Computed values

When carlinite (Tl2S) is calculated with BEEF-vdW, the formation energy per atom is -0.40 eV atom⁻¹. Measurements on Tl2S (anti-CdI2 type) find a formation enthalpy of -97 kJ/mol. When ZrSnS3 (Pnma) is calculated with BLYP (remark: it relaxed far from the starting structure), the formation energy per atom is -1.19 eV atom⁻¹. When argyrodite-type Ag7AsS6 is calculated with B3LYP, the a-axis length is 10.905 Å. As measured, Ag7AsS6 (P213) has a = 10.475 Å (diffraction). When Cs2CuNbSe4 (Fddd) (on the r2SCAN+rVV10 structure) is calculated with G0W0 from r2SCAN, the computed energy gap is 2.81 eV. When Fe4PrP12 (Im-3) is calculated with r2SCAN+D4, the a-axis length is 7.772 Å. In the lab, Fe4PrP12 (Im-3) shows a = 7.815 Å (filled skutterudite). We ran DFT-LDA on chalcopyrite FeCuS2 and found that its average volume per atom is 15.9 Å^3/atom. Experiment gives it a volume of 18.22 Å³/atom (diffraction). When orthorhombic WTe2 is calculated with r2SCAN+D4, the spin moment at the W site is 0.00 Bohr magnetons. We ran BEEF-vdW on C15 V2Ta (Fd-3m) and found that its formation energy per atom is -0.11 eV atom⁻¹. When Cr2S3O12 (R-3) is calculated with BLYP, the formation energy per atom is -1.44 eV atom⁻¹. In the lab, Cr2S3O12 (R-3) shows a formation enthalpy of -3025 kJ/mol (298 K). When orthorhombic Ca2Ge is calculated with HSE, the average volume per atom is 28.1 Å^3/atom. Experimentally, Ca2Ge (P63mc) has a volume of 31.39 Å³/atom (diffraction). When 211 MAX phase AlNb2C is calculated with B3LYP, the characteristic Debye temperature Θ is 573 K. As measured, it has a Debye temperature of 540 K (211 MAX phase, calorimetric). When α-Hf is calculated with r2SCAN+D4, the speed of sound for longitudinal waves is 3.82 km/s, the shear sound velocity is 2.16 km/s and the characteristic Debye temperature Θ is 254 K. As measured, it has a longitudinal speed of sound of 3671 m/s, a transverse speed of sound of 2000 m/s (hcp) and a Debye temperature of 256 K (hcp (α), 0 K). We ran optB88-vdW on PdGd (Cmcm) and found that its average volume per atom is 23.0 Å^3/atom. In experiments on it, the volume is 22.41 Å³/atom (diffraction). We ran rev-vdW-DF2 on YBCO (Ba2YCu3O7) and found that its isotropic shear modulus is 59.7 GPa, its isotropic Young's modulus is 154 GPa, its Poisson's ratio (polycrystalline average) is 0.291, its elastic stiffness c11 is 226 GPa, its elastic stiffness c12 is 123 GPa and its elastic stiffness c13 is 69.4 GPa. Experiment gives it a shear modulus of 38.5 GPa (291 K, bulk YBCO with microcracks), a Young's modulus of 157.9 GPa (powder, 0 K, ultrasonic pulse-echo) and a Poisson's ratio of 0.26. When Ni3Ce7 (P63mc) is calculated with vdW-DF-cx (remark: it relaxed far from the starting structure), the isotropic shear modulus is 16.9 GPa, the isotropic Young's modulus is 46.5 GPa, the Poisson's ratio (polycrystalline average) is 0.373, the elastic stiffness c11 is 79.9 GPa, the elastic stiffness c12 is 49.3 GPa and the elastic stiffness c13 is 49.2 GPa. When α-Al2O3 (R-3c) is calculated with rVV10, the formation energy per atom is -3.20 eV atom⁻¹. Experiment gives it a formation enthalpy of -1674 kJ/mol (Cr2O3 type, 298 K). When TbB4 (P4/mbm) is calculated with vdW-DF2, the isotropic shear modulus is 135 GPa, the isotropic Young's modulus is 320 GPa, the Poisson's ratio (polycrystalline average) is 0.186, the elastic stiffness c11 is 414 GPa, the elastic stiffness c12 is 73.2 GPa and the elastic stiffness c13 is 39.0 GPa. We ran SCAN on Rh3Th7 (P63mc) and found that its a-axis length is 9.923 Å and its cell length c is 6.243 Å. Measurements on Rh3Th7 (P63mc) find a = 10.02 Å (D10_2). When LiBO2 (P21/c) is calculated with rVV10, the average volume per atom is 9.3 Å^3/atom. When LiBO2 (P21/c) is measured, the volume is 9.26 Å³/atom (diffraction). We ran GGA-PBE on wulfenite (MoPbO4) and found that its a-axis length is 5.511 Å and its cell length c is 12.315 Å. Experimentally, it has a = 5.47, c = 12.18 Å (scheelite). We ran HSE06+D3 on Nd3Te4 (I-43d) (remark: 4f moments left out) and found that its magnetic moment is 0.00 Bohr magnetons per atom. When Mn3B4 (Immm) is calculated with GGA-PBE, the a-axis length is 2.951 Å, the b-axis length is 2.980 Å and the cell length c is 12.653 Å. Measurements on it find a = 2.96, b = 3.032, c = 12.86 Å (diffraction, on the paper's own axes). When Na2CdGe2Se6 (Cc) is calculated with MS2, the average volume per atom is 27.6 Å^3/atom. As measured, it has a volume of 27.11 Å³/atom (296 K, diffraction). When CdI2-type MnI2 is calculated with LAK (remark: in its own antiferromagnetic order), the magnetic moment is 0.00 Bohr magnetons per atom. We ran HSE06+D3 on ZnWO4 (P2/c) and found that its computed minimum direct band gap is 4.56 eV. When In6S7 (P21/m) is calculated with revPBE, the average volume per atom is 25.1 Å^3/atom. When it is measured, the volume is 22.86 Å³/atom (diffraction). We ran r2SCANh on RbClO3 (R3m) and found that its average volume per atom is 17.2 Å^3/atom. When it is measured, the volume is 17.51 Å³/atom (diffraction). When karrooite (MgTi2O5) (Cmcm) is calculated with optB86b-vdW, the a-axis length is 3.737 Å, the b-axis length is 9.749 Å and the cell length c is 10.043 Å. When it is measured, a = 3.745, b = 9.728, c = 9.99 Å (diffraction, on the paper's own axes). We ran r2SCAN0 on MoOCl2 (C2/m) (remark: in its own antiferromagnetic order) and found that its magnetic moment is 0.00 Bohr magnetons per atom. When monoclinic NiNaO2 is calculated with HSEsol, the computed energy gap is 2.05 eV. When L21 MnRu2Si is calculated with r2SCAN+rVV10, the formation energy per atom is -0.58 eV atom⁻¹. When KInTe2O6 (Pnma) is calculated with vdW-DF2, the average volume per atom is 17.7 Å^3/atom. In the lab, it shows a volume of 16.01 Å³/atom (298 K, diffraction).